DFT results

compound, symmetry, system, functional, computed band gap [eV], measured
CsBr2(110) surface, I4/mmm, 13.8 Å thick, HISS+SOC, 3.5, -
V4W3Cr(110) surface, P4/mmm, 10.7 Å thick, HISS, 0.0, -
IrNi2, I4/mmm, "(001) surface, 10.3 Å film", r2SCAN, 0.0, -
La2BiTe(11-20) surface, R-3m, 4.6 Å thick, HSE06, 0.0, -
WMoS4, Cm, -, HSE12s, 1.4, "WMoS4 (alloy, P63/mmc): band gap 1.4 eV (photoluminescence at ambient conditions)"
LaRu2AlInB, P4mm, -, PBEsol, 0.0, -
CoSi (cobalt monosilicide), Pnma, "(100) facet, 10.6 Å thick", PBEsol+DMFT, 0.0, -
In5P2AsSb2(100) surface, Imm2, 4.4 Å thick, HSE06, 2.1, -
ScSH, P-6m2, -, HSE03, 1.5, -
SrCaAuAg, -, "(110) slab, ~8 Å thick, outermost Ag replaced by Hg", HISS, 0.0, -
hexagonal zirconium monoxide(10-10) surface, -, 12.1 Å thick, HISS, 0.0, -
CaPdIn2, -, "(001) slab, around 8 Å in thickness", HSE06, 0.0, -
YbNiGa, Pnma, -, HSEsol, 0.0, -
NbSn2S4Se2, C2/m, "freestanding sheet, layer count 1", r²SCAN+D3(BJ), 0.0, -
Mo3WTe8, Pm, -, rev-vdW-DF2, 0.0, -
MgCd2SSe2, Cmc21, -, HISS, 2.8, -
Zr8C3N2(110) surface, C2/m, 5.6 Å thick, PBEsol, 0.0, -
NaCl-type yttrium antimonide(001) surface, -, 12.2 Å thick, HSE12, 0.0, -
Ta3AsP2, P-6m2, -, r2SCAN, 0.0, -
Ca3CuN2O(110) surface, P4/mmm, 7.4 Å thick, HISS, 0.0, -
SrCa2Au3, P4/mmm, -, MS-B86bl, 0.0, -
YScTa2O8, C2, -, HSE06, 5.4, -
Y2SnN(10-10) surface, P63/mmc, 15.1 Å thick, r2SCAN, 0.0, -
BaIn2Ga(010) surface, Amm2, 12.6 Å thick, HSEsol, 0.0, -
Co6PdNi, P3m1, -, PBEsol, 0.0, -
Ti3Mo2Zn(101) surface, P4/mmm, 12.0 Å thick, HSE06, 0.0, -
Ir2In3(0001) surface, P-3m1, 11.0 Å thick, HISS, 0.0, -
Hf3Ir, Pm-3n, -, r2SCAN, 0.0, -
PdAu3In2(100) surface, C2/m, 17.8 Å thick, HSE06, 0.0, -
InGaS2, P21/m, -, PBEsol, 0.7, -
FrLiZnPo2(100) surface, I-4m2, 9.1 Å thick, PBEsol, 0.8, -
Ti4Fe5Ga, P4/mmm, "(101) surface, 5.7 Å film", PBEsol+DMFT, 0.0, -